Q: What does GGA-PBEsol give for In$_4$CN$_3$ in #221?
A: The ρ is 8.325 g/cm³, the average nearest-neighbour interatomic distance is 2.339 Å, the length of lattice vector a is 4.678 Å and the mean bond length between the In site and its 6 nearest neighbours is 2.339 Å.

Task: estimate the GGA-PBEsol result for AuIn$_2$Sn$_2$Sb in #160 (+1.2% biaxial strain in the (0001) plane).
Answer: cell volume per atom 27 Å³/atom

Task: estimate the GGA-PBEsol result for Hg2SSe in Cm.
Answer: length of lattice vector a 15.72 Å, unit-cell edge length b 4.256 Å, length of lattice vector c 7.377 Å, ρ 7.797 g/cm³, average nearest-neighbour interatomic distance 2.582 Å and conventional-cell β 117.9 degrees

Q: What does GGA-PBEsol give for CsPbI$_3$ in #127 (-1.5% biaxial strain in the (001) plane)?
A: The out-of-plane strain normal to (001) is 0.661 %.

Task: estimate the LDA result for wurtzite CdTe in #186.
Answer: minimum optical phonon frequency ω$_{min}$ at the Γ point (imaginary modes negative) 29.23 1/cm

Task: estimate the PBE+D3 result for Hg4ZnS5 in I-4m2.
Answer: cell volume per atom 25 Å³/atom

Task: estimate the GGA-PBEsol result for Ba$_4$BiSb in #107.
Answer: cell volume per atom 44 Å³/atom

Q: What does GLLB-SC give for PbHg3Zn2S6 in P3m1?
A: The m$_e$* is 0.15 m₀.

Q: What does GGA-PBE give for ScIn$_2$BN$_4$ in #6?
A: The ρ is 5.432 g/cm³, the average nearest-neighbour interatomic distance is 1.863 Å, the length of lattice vector a is 5.250 Å, the unit-cell edge length b is 3.410 Å, the length of lattice vector c is 5.832 Å and the conventional-cell β is 91.47 degrees.

Task: estimate the LDA result for CrSnTe$_3$ in #148.
Answer: cell volume per atom 28 Å³/atom

Q: What does r²SCAN give for YSc$_2$InN$_4$ in #10?
A: The compression modulus is 190 GPa.

Task: estimate the LDA result for Hg3SeTe2 in P3m1.
Answer: ρ 8.233 g/cm³, average nearest-neighbour interatomic distance 2.706 Å, length of lattice vector a 4.468 Å, length of lattice vector c 10.92 Å and mean bond length between the Hg site and its 4 nearest neighbours 2.735 Å

Q: What does LDA give for Zn$_4$SeO$_7$ in #216?
A: The G$_H$ is 30.49 GPa, the E$_{Hill}$ is 85.53 GPa, the single-crystal elastic constant C11 is 162.2 GPa, the single-crystal elastic constant C12 is 138.3 GPa, the single-crystal elastic constant C44 is 55.98 GPa and the ν$_H$ is 0.403.

Task: estimate the MACE-MPA-0 (machine-learned potential) result for In2AlN3 in I-4m2.
Answer: single-crystal elastic constant C44 85.01 GPa, ν$_H$ 0.306, Vickers hardness H$_V$ from an empirical formula 9.204 GPa, longitudinal sound speed in the polycrystalline material 6.068 km s⁻¹, shear sound speed (polycrystalline) 3.208 km s⁻¹ and Debye temperature from elastic constants 443.5 K

Task: estimate the PET-OMAD-S (machine-learned potential) result for Mg$_2$TiGeO$_6$ in #146 (-1% biaxial strain in the (0001) plane).
Answer: cell volume per atom 10 Å³/atom

Task: estimate the r²SCAN result for Al2AsBi in P3m1 (on the lattice of Al2AsSb).
Answer: compression modulus 68 GPa

Q: What does GGA-PBEsol give for Cr$_3$Se$_4$ in #12 (on the lattice of Cr3Te4)?
A: The total magnetic moment per atom is 1.4 μ_B/atom.

Experimentally, unstrained Na2Si2O5 (P21/c) has a volume of 13.09 Å³/atom (diffraction).
Task: estimate the r²SCAN result for Na2Si2O5 in P4/mmm (-1% biaxial strain in the (100) plane).
Answer: cell volume per atom 9 Å³/atom

Task: estimate the GGA-PBEsol result for Ga5P2As2Sb in Cm (+1% biaxial strain in the (001) plane).
Answer: m$_e$* 0.04 m₀

Q: What does GGA-PBEsol give for Cs$_2$PNO$_6$ in #6 (+1% biaxial strain in the (100) plane)?
A: The cell volume per atom is 23 Å³/atom.

Q: What does GGA-PBE give for CaCNi$_3$ in #221 (remark: without LO-TO splitting)?
A: The ω$_{max}$(Γ) is 480 1/cm.

Q: What does GGA-PBEsol give for NbCu in #166?
A: The cell volume per atom is 15 Å³/atom.

Q: What does PET-OMat-S (machine-learned potential) give for CrMoB$_8$ in #12 (+1% biaxial strain in the (010) plane)?
A: The strain-induced change in total energy is 3.565 meV atom⁻¹ and the mean in-plane stress (negative in compression) is 6.948 GPa.

Task: estimate the HSE result for ordered Zr$_{0.75}$Ti$_{0.25}$O$_2$ in #38.
Answer: computed minimum direct energy gap 4.463 eV